{"formula": "RbRa4O5", "sg": "C2/m", "xc": "HSE06", "calculated band gap Eg [eV]": 0.00}
{"formula": "orthorhombic DyCrO3", "experiment": "optical gap = 3.28 eV (from a Tauc plot for a direct gap, at an unstated temperature, by diffuse reflectance, on a powder)", "xc": "HSE06", "remark": "4f levels left out", "calculated band gap Eg [eV]": 4.42}
{"formula": "RbC2O2", "sg": "C2/m", "xc": "HSE06", "calculated band gap Eg [eV]": 4.20}
{"formula": "RbCoFeF6", "sg": "P-1", "xc": "HSE06", "calculated band gap Eg [eV]": 2.65}
{"formula": "Li2UZr2S6", "sg": "C2/m", "xc": "HSE06", "calculated band gap Eg [eV]": 0.00}
{"formula": "BaHfN2", "sg": "P4/nmm", "experiment": "band gap = 2.17 eV (polycrystal, optical absorption edge)", "xc": "HSE06", "calculated band gap Eg [eV]": 2.28}
{"formula": "SrNi2Te3O8Cl2", "sg": "P21/c", "xc": "r2SCAN+U+rVV10", "calculated band gap Eg [eV]": 3.44}
{"formula": "LaCuPCl", "sg": "R-3m", "xc": "HSE06", "calculated band gap Eg [eV]": 1.42}
{"formula": "CrPaTiO6", "sg": "P-31c", "xc": "HSE06", "calculated band gap Eg [eV]": 3.15}
{"formula": "Ca2Cu3InGe4", "sg": "P-4m2", "xc": "r²SCAN", "calculated band gap Eg [eV]": 0.00}
{"formula": "CrHPO3·2H2O", "sg": "P212121", "xc": "HSE06", "calculated band gap Eg [eV]": 4.51}
{"formula": "CsTlSO4", "sg": "Cmcm", "xc": "HSE06", "calculated band gap Eg [eV]": 4.53}